How well do first-principles methods describe FeCr2O4 (Fd-3m)?

C12: measured: 143.7 GPa (chromite, single crystal, 298 K); 144 GPa (chromite, spinel, single crystal, 298 K) | calculated: PBEsol 163 GPa; RPBE 131 GPa; r2SCAN 164 GPa; r2SCAN0 177 GPa; optB88-vdW 155 GPa; vdW-DF2 134 GPa; vdW-DF-cx 161 GPa; LDA 178 GPa; HSE06 166 GPa; AM05 156 GPa; MS2 163 GPa; PBE 148 GPa; BEEF-vdW 136 GPa; PBE0 167 GPa
Volume: measured: 10.50 Å³/atom (diffraction) | calculated: r2SCAN 10.4 Å³/atom; HSE06 10.47 Å³/atom; PBE 10.51 Å³/atom; RPBE 10.88 Å³/atom; rev-vdW-DF2 10.3 Å³/atom; PBE0 10.46 Å³/atom; LDA 9.64 Å³/atom; PET-OMATPES (a learned potential that was trained on r2SCAN), at its own relaxed structure and not DFT's 10.51 Å³/atom; r2SCAN+D4 10.31 Å³/atom; r2SCAN0 10.39 Å³/atom; vdW-DF3-opt2 10.25 Å³/atom; PBEsol 10.06 Å³/atom; LAK 10.77 Å³/atom; revPBE 10.78 Å³/atom
Lattice constant a: measured: 8.36 Å (chromite, spinel, natural chromite at 0% Al2O3); 8.38 Å (spinel) | calculated: r2SCAN+rVV10 8.328 Å; HSE06 8.369 Å; LAK 8.449 Å; r2SCAN+D4 8.326 Å; optB86b-vdW 8.321 Å; r2SCAN 8.352 Å; PBE 8.38 Å; revPBE 8.453 Å; PBE0 8.368 Å; PBEsol 8.27 Å; LDA 8.141 Å; r2SCAN0 8.348 Å; RPBE 8.477 Å; vdW-DF2 8.546 Å
Formation energy: measured: -1460 kJ/mol, or -2.1617 eV/atom (formation enthalpy, chromite, 298.15 K); -1444.7 kJ/mol, or -2.139 eV/atom (formation enthalpy, chromite, 298 K) | calculated: vdW-DF2 -2.058 eV/atom; PBE0 -2.203 eV/atom; BLYP -1.861 eV/atom; PBEsol -1.703 eV/atom; RPBE -1.59 eV/atom; HSE06 -2.192 eV/atom; r2SCAN -2.141 eV/atom; LDA -1.838 eV/atom; PBE -1.695 eV/atom; HSEsol -2.242 eV/atom; r2SCAN+U -2.166 eV/atom; PET-OMATPES (a learned potential that was trained on r2SCAN), at its own relaxed structure and not DFT's -2.176 eV/atom; BEEF-vdW, with its ensemble's spread -1.772 eV/atom; r2SCAN+D4 -2.207 eV/atom
Density: measured: 5.09 g/cm³ (chromite, spinel, 298 K) | calculated: PBE 5.04 g/cm³; PBEsol 5.257 g/cm³; r2SCAN 5.09 g/cm³
Net moment: measured: 0.11 μB (saturation moment per atom, spinel); 0.12 μB (saturation moment per atom, spinel); 0.1143 μB (saturation moment per atom, powder) | calculated: PBE 0.286 μB/atom; HSE06 0.286 μB/atom; BLYP 0.286 μB/atom; PBE+U 0.286 μB/atom; vdW-DF3-opt2 0.143 μB/atom; vdW-DF2 0.286 μB/atom; PBEsol 0.143 μB/atom; optB88-vdW 0.143 μB/atom; RPBE 0.286 μB/atom; LDA 0.143 μB/atom; optB86b-vdW 0.143 μB/atom; r2SCAN 0.286 μB/atom; HSE03 0.286 μB/atom; r2SCAN+rVV10 0.286 μB/atom